Compound & Symmetry & System & Theory & Remark & Result & experiment \\
\hline
rhombohedral CaCP$_{2}$ & R$\bar{3}$m, rhombohedral & - & r2SCAN meta-GGA & - & m$_{h}$* (harmonic average over directions) 0.276 m_e & - \\
monoclinic Ga$_{2}$InCu$_{3}$O$_{6}$ & C2/m, monoclinic & - & DFT (PBEsol) & doubtful & m$_{h}$* (harmonic average over directions) 2.501 m_e & - \\
cubic Sr$_{4}$SeO$_{3}$ & Pm$\bar{3}$m, cubic & - & DFT (PBEsol) & - & m$_{h}$* (harmonic average over directions) 0.636 m_e; polycrystalline shear modulus in the Voigt-Reuss-Hill approximation 45.82 GPa; Hill-averaged Young's modulus 112.3 GPa; Γ-point frequency of the computational cell's topmost phonon branch 288.7 cm⁻¹; Poisson's ratio (Voigt–Reuss–Hill average) 0.226; isotropic aggregate V$_{P}$ 5.223 km/s & - \\
trigonal ZnMgBeTe$_{3}$ & P3m1, trigonal & - & DFT (PBE) & - & m$_{h}$* (harmonic average over directions) 0.317 m_e; polycrystalline shear modulus in the Voigt-Reuss-Hill approximation 20.19 GPa; Hill-averaged Young's modulus 52.35 GPa; single-crystal elastic constant C11 71.98 GPa; single-crystal elastic constant C12 27.65 GPa & - \\
NaCl-type silver chloride & - & - & DFT (PBEsol) & - & m$_{h}$* (harmonic average over directions) 0.633 m_e; polycrystalline shear modulus in the Voigt-Reuss-Hill approximation 7.82 GPa; Hill-averaged Young's modulus 22.42 GPa; single-crystal elastic constant C11 78.08 GPa; single-crystal elastic constant C12 46.24 GPa & shear modulus 7.1 GPa, Young's modulus 19.99 GPa (single crystal), C11 60.5 GPa (single crystal), C12 36.46 GPa (single crystal, 300 K) \\
GeSi3 & P3m1 & +0.8% biaxial strain in the (0001) plane & WC & - & m$_{h}$* (harmonic average over directions) 0.193 m_e & - \\
orthorhombic Al$_{3}$P$_{2}$As & Imm2, orthorhombic & - & DFT-LDA & - & m$_{h}$* (harmonic average over directions) 0.346 m_e; polycrystalline shear modulus in the Voigt-Reuss-Hill approximation 47.10 GPa; Hill-averaged Young's modulus 119.0 GPa; Poisson's ratio (Voigt–Reuss–Hill average) 0.263; Vickers hardness H$_{V}$ from an empirical formula 7.111 GPa & - \\
antifluorite Rb2S & Fm-3m & -1.6% biaxial strain in the (001) plane & DFT (PBE) & doubtful & m$_{h}$* (harmonic average over directions) 2.417 m_e & - \\
tetragonal Zn$_{3}$S$_{2}$Se & I$\bar{4}$m2, tetragonal & - & DFT (PBEsol) & - & m$_{h}$* (harmonic average over directions) 0.320 m_e & - \\
NaCl-type calcium selenide & - & P = 3 GPa & revPBE+D3(BJ) & - & m$_{h}$* (harmonic average over directions) 0.381 m_e & - \\
w-boron nitride & P6$_{3}$mc, hexagonal & (11$\bar{2}$0) biaxial strain, ε = +1.6% & DFT (PBEsol) & - & m$_{h}$* (harmonic average over directions) 0.684 m_e; polycrystalline shear modulus in the Voigt-Reuss-Hill approximation 369.2 GPa; Hill-averaged Young's modulus 816.6 GPa; energy difference ΔE with respect to the unstrained lattice 9.344 meV per atom; mean in-plane stress σ$_{∥}$ (positive = tensile) 15.60 GPa & unstrained BN (cubic, F-43m): shear modulus 409 GPa; unstrained BN (hexagonal, P63/mmc): Young's modulus 33.78 GPa (ceramic, 298 K, hot-pressed, perpendicular to pressing) \\
rock-salt calcium sulfide & Fm$\bar{3}$m, cubic & - & DFT (PBEsol) & - & m$_{h}$* (harmonic average over directions) 0.469 m_e & - \\